Calculated properties

formula & symmetry & system & method & remark & theoretical smallest direct gap [eV] & experiment \\
\hline
cubic indium nitride & - & - & HSE03 & - & 0.335 & band gap = 0.61 eV (zincblende, direct) \\
B$_{8}$N$_{7}$P & Fmm2 & - & GLLB-SC & - & 4.149 & - \\
Ga2AlP3 & P63mc & - & HSE06@PBE & - & 2.439 & - \\
PtSe$_{2}$ (platinum diselenide) & - & nanosheet, on the lattice of HfSe2 & HSE06@PBE & - & 1.940 & - \\
KNbO$_{3}$ (potassium niobate) & C2/m & - & HSE06@PBE & - & 5.824 & - \\
LaB$_{3}$O$_{6}$ (lanthanum metaborate) & C2 & - & LAK & - & 5.506 & - \\
LaYAl$_{2}$O$_{6}$ & R32 & - & DFT (PBEsol) & - & 4.558 & - \\
KNbCl$_{6}$ (potassium hexachloroniobate(V)) & F-43m & - & GW (G0W0@PBE) & - & 4.178 & - \\
Al4AsP3 & P-43m & - & r2SCAN meta-GGA & - & 1.619 & - \\
ZnTiO$_{3}$ (zinc metatitanate) & Pna2$_{1}$ & +3% biaxial strain in the (001) plane & LDA+U & - & 3.227 & unstrained ZnTiO3 (R-3): band gap = 3.1 eV \\
InGa$_{7}$As$_{8}$ & P3m1 & - & PW91 & - & 0.310 & - \\
Ba$_{2}$LaNbO$_{6}$ & C2/m & - & DFT (PBE) & - & 3.215 & - \\
MgZnO2 & Cm & -0.75% uniaxial strain along [100] & PBE0@PBE & - & 4.320 & MgZnO2 (alloy, P63mc): band gap = 4.5 eV (film) \\
marcasite iron disulfide & Pnnm & +2% biaxial strain in the (001) plane & HSE06 hybrid DFT & - & 2.677 & - \\
GeSn4S2Te3 & I4mm & at 0.5 GPa & LAK & doubtful: the gap is so narrow that the bands may be crossed or inverted & 0.205 & - \\
HfTiO$_{4}$ (hafnium titanate) & Pmmm & +2% biaxial strain in the (001) plane, other dimensions held & r2SCAN meta-GGA & - & 2.185 & - \\
TiO$_{2}$ (titanium dioxide) & P4$_{2}$/mnm & on the lattice of GeO2 & GW (G0W0@PBE) & - & 3.482 & unstrained TiO2 (rutile, P42/mnm): smallest direct gap = 3.2 eV \\
Ga2PAs & P3m1 & +2.4% biaxial strain in the (0001) plane, other dimensions held & GW (G0W0@PBE) & - & 1.025 & GaP0.5As0.5 (alloy, F-43m): smallest direct gap = 2.04 eV (polycrystal, 1e+17 carriers per cm³, 300 K, electroreflectance) \\
wurtzite gallium nitride & - & - & GW (G0W0@PBE) & - & 2.544 & band gap = 3.44 eV (wurtzite, 300 K) \\
Mo2SSe2Te & P3m1 & -1.6% biaxial strain in the (0001) plane & PBE0@PBE & - & 2.252 & - \\
B1 sodium iodide & - & -3% uniaxial strain along [111] & r2SCAN meta-GGA & - & 4.355 & unstrained NaI (Fm-3m): band gap = 5.9 eV (at an uncertain temperature) \\
h-BN & P63/mmc & -2.4% uniaxial strain along [1-100], other dimensions held & PBE+rVV10L & - & 3.625 & BN (hexagonal (layered), P63/mmc): smallest direct gap = 6.42 eV (film, 300 K, photocurrent excitation spectroscopy) \\
YScAl$_{2}$N$_{4}$ & Pmm2 & -1.5% biaxial strain in the (100) plane & DFT (PBEsol) & - & 0.885 & - \\
HfGeO$_{4}$ (hafnium germanate) & Cmmm & - & GW (G0W0@PBEsol) & - & 3.591 & - \\
CuAlTi2O6 & R3 & -2.25% biaxial strain in the (0001) plane, other dimensions held & DFT (PBEsol) & - & 1.079 & - \\
wurtzite SiGe & - & - & HSE06@PBE & - & 1.040 & - \\
LuAlO3 & R3m & - & HSE06 hybrid DFT & - & 5.602 & - \\
wurtzite silicon carbide & - & +3.38% shear strain between [0001] and [1-100] & HSE06@PBE & - & 5.074 & unstrained SiC (cubic, F-43m): smallest direct gap = 6.0 eV (300 K) \\
realgar (AsS) & P21/c & - & HSE06@PBE & - & 2.434 & - \\
rutile hafnium oxide & - & - & DFT (PBEsol) & - & 3.886 & HfO2 (phase not stated): smallest direct gap = 5.9 eV \\
InTe & - & sheet & HSE06@PBE & - & 1.957 & - \\
BeZn$_{3}$Te$_{4}$ & P3m1 & +5.4% shear strain between [1-100] and [0001] & HSE06 hybrid DFT & - & 2.488 & - \\